Computed values

[r2SCAN+D3(BJ)] 3R-GaSe: formation energy per atom = -0.7 eV atom⁻¹ [measured: GaSe (P-6m2): formation enthalpy -159 kJ/mol, or -0.824 eV/atom (298 K)]
[BEEF-vdW] V₄C₂AsSe (P6̄m2), fixed Ti₄C₂AsSe cell: electronic density of states near the Fermi level (within about 0.2 eV) = 0.891 states/eV per atom
[r2SCAN] Mg₃Nb₂O₈ (R3̄m) (remark: doubtful): electron effective mass m* = 2.40 m0
[LDA (VWN)] MnRh₂Al₃ (P4/mmm), (001) biaxial strain, ε = +1.5%: magnetic moment = 0.3 μB per atom
[rev-vdW-DF2] SrPt₃Al₂ (P6/mmm): lowest optical phonon frequency at Γ (imaginary shown as negative) = 42.42 cm^-1
[SCAN] CdLaYAl (F4̄3m), fixed MgLaYAl cell: electronic density of states near the Fermi level (within about 0.2 eV) = 0.740 states/eV per atom, Fermi-surface average of vF = 3.473 10⁵ m/s
[r2SCAN] InAu₂ZnGa (P3m1): lowest optical phonon frequency at Γ (imaginary shown as negative) = 34.56 cm^-1
[PBEsol] RbLiZnO₂ (C2/m): hole conductivity effective mass (directional harmonic mean) = 1.357 m0, isotropic shear modulus μ (Hill approximation) = 30.69 GPa, polycrystalline Young's modulus (Hill) = 78.81 GPa, ν_VRH = 0.284, polycrystalline longitudinal sound velocity = 4.663 km/s, speed of sound (shear waves, polycrystal) = 2.562 km/s
[r2SCAN] HfTiO (P3m1): lowest optical phonon frequency at Γ (imaginary shown as negative) = 137.4 cm^-1
[r2SCANh] ordered Mg₀.₇₅Zn₀.₂₅O (Pm3̄m), -3% axial strain in the [111] direction: calculated band gap Eg = 4.1 eV
[r2SCAN] AgAlSnS₄ (I4̄): electron effective mass m* = 0.29 m0
[PBEsol] HfTaN₂ (P6₃/mmc): bulk resistivity at room temperature = 45 micro-ohm cm